Simulation summary

crystal, space group, system, lab value, theory, remark, result
trigonal SnGe12Si3, "P3m1, #156", -3% (0001) biaxial strain, -, GFN1-xTB (tight binding), -, mean atomic volume 23.4 Å^3/atom
tetragonal Sr2NiO2F2, "I4/mmm, #139", -, -, WC, without LO-TO splitting, highest Γ-point phonon frequency 496 cm⁻¹
monoclinic Cs2Rb2Li2BiSb, "Pm, #6", -, -, SevenNet-l3i5+D3(BJ) (machine-learned potential), doubtful: it relaxed to a cell whose proportions differ from the given one's by over 8%, bulk elastic modulus 15 GPa
orthorhombic Ca2GaSn, "Amm2, #38", -, -, r2SCAN, -, density of states within about 0.2 eV of the Fermi energy 0.287 states/eV per atom; Fermi-surface average of vF 4.801 10⁵ m/s; intraband plasma frequency ωp (isotropic average) 2.555 eV; orientationally averaged ρλ figure of merit 41.06 10⁻¹⁶ Ω m²
orthorhombic Ir2PdCd3, "Cmmm, #65", -, -, r2SCAN, -, density ρ 13.83 g/cm3; average nearest-neighbor distance 2.780 Å; a-axis length 4.524 Å; b 13.56 Å; cell parameter along the c axis 3.241 Å; average Cd-site bond length (8 nearest neighbors) 2.782 Å
MgSe, P42/mnm, +2.25% shear strain between [001] and [110], "unstrained MgSe (zinc blende, F-43m): band gap 4.05 eV (300 K)", HSE06, -, theoretical minimum direct band gap 3.635 eV
wurtzite CdS, P63mc, -, band gap 2.4 eV (greenockite), BLYP, -, theoretical Eg 1.14 eV
BaSrCa2O2Se2, P3m1, -, -, MACE-MPA-0 (machine-learned potential), -, bulk elastic modulus 43 GPa
monoclinic MnFeCo2Ni6, "Pm, #6", -, -, PBEsol, -, net magnetization 1.10 Bohr magnetons per atom
orthorhombic Ba2SrO3, "Immm, #71", -, -, rigid-ion Morse (force field), -, lowest q = 0 optical phonon frequency ν_opt (minus sign if imaginary) 86.95 cm⁻¹
trigonal Ta4CSb2P, "P-3m1, #164", -, -, PBEsol, -, bulk elastic modulus 171 GPa
trigonal Zr2NbVN4, "P3m1, #156", -, -, r2SCAN, -, E_f -1.47 eV atom⁻¹
tetragonal ScCuTe2, "P-421m, #113", -, -, HSE06, -, elastic stiffness coefficient c13 43.64 GPa; elastic stiffness coefficient c33 76.20 GPa; elastic stiffness coefficient c44 35.07 GPa; Hill-averaged Poisson ratio 0.279; longitudinal wave speed cL in a polycrystal 3.897 km s⁻¹; polycrystalline shear wave velocity 2.158 km s⁻¹
tetragonal YCo2Ge2, "I4/mmm, #139", -, -, BEEF-vdW, -, lowest q = 0 optical phonon frequency ν_opt (minus sign if imaginary) 137.2 cm⁻¹
ω-Mo, -, -, Mo (Im-3m): volume 15.57 Å³/atom (diffraction), GAM, -, mean atomic volume 16.1 Å^3/atom
PrAgO, P4/nmm, -, -, r2SCAN, -, mean atomic volume 20.2 Å^3/atom
BaSnS2, Pm, -, -, PBEsol, doubtful, mean clamped-ion dielectric constant 9.755; lattice thermal conductivity (κxx + κyy + κzz)/3 at 300 K 2.283 W/m-K; directionally averaged lattice thermal conductivity at 300 K without isotope scattering 2.315 W/m-K; zero-frequency electronic refractive index (directional average) 3.123
trigonal Mg2Cd3HgTe6, "P3m1, #156", -, -, PBEsol, -, E_f -0.49 eV atom⁻¹
rhombohedral SrMgZn2, "R-3m, #166", -, -, PBEsol, -, "lowest q = 0 optical phonon frequency ν_opt (minus sign if imaginary) 79.34 cm⁻¹; ρab (phonon-limited, 300 K) 15.98 uOhm cm; e-ph resistivity at 300 K (I ∥ c) 35.75 uOhm cm; λep 0.475; mean free path of electrons at 300 K 6.808 nm"
orthorhombic AlTe, "Fmm2, #42", -, -, PET-MAD-S 1.6 (machine-learned potential), doubtful: it includes the strain energy of another functional's geometry, E_f -0.47 eV atom⁻¹
tetragonal Ir5Pt3, "P4/mmm, #123", external pressure of 5 GPa, -, r2SCAN+SOC, -, density of states within about 0.2 eV of the Fermi energy 1.212 states/eV per atom
monoclinic PbGeSi6, "Cm, #8", -, -, HSE06, -, theoretical minimum direct band gap 0.797 eV
tetragonal Sr2CaSnO, "P4/mmm, #123", -, -, r2SCAN, -, mean atomic volume 25.7 Å^3/atom
hexagonal Au3Ag2In, "P-6m2, #187", -, -, PBEsol, -, density of states within about 0.2 eV of the Fermi energy 0.272 states/eV per atom; intraband plasma frequency ωp (isotropic average) 7.313 eV; in-plane Drude plasma frequency 7.460 eV; c-axis Drude plasma frequency 7.010 eV; orientationally averaged ρλ figure of merit 10.62 10⁻¹⁶ Ω m²; in-plane ρ0 × λ (⊥ c) 9.766 10⁻¹⁶ Ω m²
BiSbSSe2, Cm, -, -, GAM, doubtful: it includes the strain energy of another functional's geometry, E_f -0.17 eV atom⁻¹
monoclinic SrThBr6, "C2/m, #12", -, -, rVV10, -, mean atomic volume 37.4 Å^3/atom
delafossite AgInO2, R-3m, "+2.4% uniaxial strain along [1-100], other dimensions held", "unstrained AgInO2 (3-layer polytype, R-3m): smallest direct gap 3.0 eV (powder, diffuse reflectance)", GW (G0W0@r2SCAN), -, theoretical minimum direct band gap 2.414 eV
Mg2GeSiSb4, I-4, -, -, PBEsol, -, Debye temperature ΘD from the average sound velocity 219.9 K
LaCu2HgSi, I4mm, -, -, PET-OMat-S (machine-learned potential), -, modulus of rigidity (Hill average) 17.68 GPa; Young's modulus (Voigt–Reuss–Hill average) 49.64 GPa; elastic stiffness coefficient c11 144.6 GPa; elastic stiffness coefficient c12 51.48 GPa; elastic stiffness coefficient c13 72.19 GPa; elastic stiffness coefficient c33 100.6 GPa
hexagonal CaRh3SiGe, "P-6m2, #187", -, -, r2SCAN, -, density ρ 7.499 g/cm3; average nearest-neighbor distance 2.559 Å; a-axis length 5.636 Å; cell parameter along the c axis 3.619 Å; average Si-site bond length (6 nearest neighbors) 2.411 Å
tetragonal FrTl2Cl3, "I4/mmm, #139", -, -, HSE06+BSE, -, binding energy Eb of the lowest-energy direct exciton 0.719 eV; energy of the first bright exciton 3.443 eV; refractive index at 589 nm including excitonic effects 2.100
orthorhombic CaYZn2Ga4, "Amm2, #38", -, -, AM05, doubtful: it includes the strain energy of another functional's geometry, E_f -0.47 eV atom⁻¹